First-principles data

| Crystal | Symmetry | System | expt. | Method | Remark | Average volume per atom [Å^3/atom] |
|---|---|---|---|---|---|---|
| Sc2TaNbSe6 | R3 | - | - | GGA-PBE | - | 22.6 |
| Ga₃Al₃PAs₅ | P3m1, No. 156 | - | - | GFN1-xTB (tight binding) | - | 22.7 |
| Al3B5P8 | P3m1 | - | - | r²SCAN+D3(BJ) | - | 16.0 |
| ReMoTe₄ | P-6m2, No. 187 | - | - | rev-vdW-DF2 | - | 25.5 |
| inverse Heusler Mn₂CoSi | - | - | - | r2SCAN meta-GGA | doubtful | 12.3 |
| Si₂CGe | P3m1, No. 156 | - | - | GGA-PBE | - | 15.5 |
| Ba₅V₄AgO₁₅ | R-3m, No. 166 | - | - | PBE+U | - | 13.6 |
| niobium phosphide (NbP) | Fm-3m, No. 225 | - | - | GGA-PBE | - | 16.4 |
| rock-salt titanium monocarbide | - | - | volume = 10.13 Å³/atom (diffraction) | optB88-vdW | - | 10.2 |
| ordered Cd₀.₂₅Hg₀.₂₅Zn₀.₅Te | R3m, No. 160 | +1.5% (0001) biaxial strain | - | PET-OMAD-S (machine-learned potential) | - | 31.8 |
| wurtzite gallium(III) phosphide | - | - | GaP (F-43m): volume = 20.24 Å³/atom (diffraction) | SevenNet-l3i5+D3(BJ) (machine-learned potential) | - | 20.2 |
| Pb₃SnO₄ | P4mm, No. 99 | - | - | DFT-LDA | - | 18.8 |
| Sc₇CCl₁₂ | R-3, No. 148 | at p = 8 GPa | - | PET-OMAD-S (machine-learned potential) | - | 17.9 |
| LiPdGa₂ | Fm-3m, No. 225 | at p = 5 GPa | LiPdGa2 (Fm-3m) at ambient pressure: volume = 13.87 Å³/atom (diffraction) | SCAN | - | 13.4 |
| ordered Sn₀.₅Ge₀.₂₅Si₀.₂₅ | R3m, No. 160 | - | - | r2SCAN meta-GGA | - | 28.1 |
| TiPt₂NiSi₄ | Pm, No. 6 | uniaxial strain ε = -1% along [010] | - | PET-OMat-S (machine-learned potential) | - | 14.7 |